Simulation summary

Task: estimate the MACE-MPA-0 (machine-learned potential) result for Pb4S2SeTe in R3m (remark: without LO-TO splitting).
Answer: highest Γ-point phonon frequency 238 1/cm

Q: What does MEAM (force field) give for cubic Li2Mg in Fd-3m, #227 (-1% biaxial strain parallel to (001)) (remark: without LO-TO splitting)?
A: The highest Γ-point phonon frequency is 419 1/cm.

Q: What does GGA-PBE give for Ga3P2As in P3m1 (remark: without LO-TO splitting)?
A: The highest Γ-point phonon frequency is 355 1/cm.

Task: estimate the GGA-PBE result for hexagonal NaPSr in P-62m, #189 (-0.5% biaxial strain parallel to (0001)) (remark: without LO-TO splitting).
Answer: highest Γ-point phonon frequency 238 1/cm

Q: What does MACE-MPA-0 (machine-learned potential) give for rock-salt PSn in Fm-3m, #225 (uniaxial strain ∥ [001]: -4.5%) (remark: without LO-TO splitting)?
A: The highest Γ-point phonon frequency is 229 1/cm.

Task: estimate the rVV10 result for trigonal Ga2Ge2Te5 in P-3m1, #164 (remark: without LO-TO splitting).
Answer: highest Γ-point phonon frequency 164 1/cm

Task: estimate the PBE+D3 result for CdHgSe2 in P-4m2 (remark: without LO-TO splitting).
Answer: highest Γ-point phonon frequency 195 1/cm

Q: What does PET-OMat-S+D3(BJ) (machine-learned potential) give for wurtzite TeZn (-3% [0001] uniaxial strain, lateral dimensions fixed) (remark: without LO-TO splitting)?
A: The highest Γ-point phonon frequency is 198 1/cm.
In the lab, unstrained TeZn (zinc blende, F-43m) shows a highest zone-centre phonon of 177 cm⁻¹ (single crystal, 300 K, off-resonance Raman).